Computed values

Calculations on tetragonal PdGa2F5 in P4/mmm with GGA-PBEsol yield a volume of 16.7 A^3/atom.
Calculations on hexagonal WS2 in P-6m2 (+1.5% biaxial strain in the (0001) plane) with HSE06+D3 yield an ε⊥ (normal to the (0001) plane) of -0.430 %.
Calculations on tetragonal Au2CuSn in P4/mmm with GGA-PBEsol yield an elastic stiffness constant C13 of 117.3 GPa, an elastic stiffness constant C33 of 158.1 GPa, an elastic stiffness constant C44 of 17.44 GPa, a Poisson's ratio (Voigt–Reuss–Hill average) of 0.433, a polycrystalline P-wave velocity of 3.314 km/s and a transverse elastic wave velocity in the polycrystal of 1.142 km/s.
When BaCu3O4 (Cmmm) is measured, the volume is 14.80 Å³/atom (diffraction). Calculations on BaCu3O4 in Cmmm with MACE-MPA-0 (machine-learned potential) yield a volume of 15.6 A^3/atom.
Calculations on hexagonal HfRuGe in P-6m2 with r²SCAN yield a B0 of 187 GPa.
With SevenNet-0 (machine-learned potential), we obtain for Y2MnPt3Si4 in P-4m2 (remark: without LO-TO splitting) a maximum zone-center phonon frequency (no LO-TO splitting) of 354 cm-1.
With MACE-MPA-0 (machine-learned potential), we obtain for tetragonal MnAu4In3 in I4/mmm a shear modulus (VRH average) of 7.50 GPa, an isotropic Young's modulus in the Voigt–Reuss–Hill (VRH) scheme of 21.83 GPa, an elastic stiffness constant C11 of 96.53 GPa, an elastic stiffness constant C12 of 71.28 GPa, an elastic stiffness constant C13 of 74.91 GPa and an elastic stiffness constant C33 of 88.60 GPa.
With AM05, we obtain for phenacite-type Ge3N4 (+2.4% shear strain between [1-100] and [11-20]) an electron effective mass of 0.27 m0.
Measurements on Ca2SiO4 (phase not stated) find a formation enthalpy of -2307.5 kJ/mol (single crystal, 298 K). With r²SCAN, we obtain for monoclinic Ca2SiO4 in P21/m a ΔHf of -3.28 eV atom⁻¹.
With HISS, we obtain for orthorhombic Na2MnS2 in Ibam (remark: not the ground state) a volume of 22.5 A^3/atom.
Calculations on B2 RuGa with TM yield a density of states N(E) averaged over approximately EF ± 0.2 eV of 0.874 states/eV per atom and a mean Fermi velocity ⟨vF⟩ of 4.895 10⁵ m/s.
Calculations on monoclinic Cd3Mg3SSe5 in Cm with r²SCAN yield a volume of 26.9 A^3/atom.
With v2-sregTM, we obtain for hexagonal TiMnAs in P-62m (spins up-up-down) an electron spin polarization in an energy window around EF of 11.71 % and a maximum spin magnetic moment on a single atom of 1.787 μB.
With r²SCAN, we obtain for trigonal Co2BiCu2In in P3m1 a magnetic moment of 0.41 Bohr magnetons per atom.
With WC, we obtain for Sc4Ag2LiAl in R-3m a calculated E_gap of 0.00 eV.
Calculations on orthorhombic La4In5Se13 in Pbam with GGA-PBEsol yield a B0 of 61 GPa.
With GGA-PBEsol, we obtain for trigonal LaScO3 in P3m1 a harmonic average of the effective mass of holes over crystal directions of 2.002 m0.
Calculations on monoclinic MoW6 in C2/m (at 12 GPa) with r²SCAN yield a volume of 15.4 A^3/atom.
With rSCAN, we obtain for orthorhombic ordered MnSe0.5Te0.5 in Pmmn (remark: not the ground state) a density of states N(E) averaged over approximately EF ± 0.2 eV of 0.157 states/eV per atom, an electron spin polarization in an energy window around EF of 34.48 % and a maximum spin magnetic moment on a single atom of 4.494 μB.
Calculations on hexagonal PdZn2Al in P63/mmc with WC yield a calculated E_gap of 0.00 eV.
With r²SCAN, we obtain for trigonal Zr3Si5C8 in P3m1 a harmonic average of the effective mass of holes over crystal directions of 0.388 m0.
With GGA-PBEsol, we obtain for ScGaMgO4 in R3m a lowest zone-center optical phonon frequency (negative if imaginary) of 119.4 cm-1, a mean electronic dielectric constant ε∞ of 3.984, a n∞ (orientational average) of 1.996 and an optical birefringence (extraordinary minus ordinary) of -0.079.
With SevenNet-l3i5 (machine-learned potential), we obtain for tetragonal ordered Zr0.5Ti0.5PtSi in P-4m2 (remark: without LO-TO splitting) a maximum zone-center phonon frequency (no LO-TO splitting) of 303 cm-1.
With r²SCAN, we obtain for cubic LiCu3 in Pm-3m (on the lattice of AuCu3) a B0 of 54 GPa.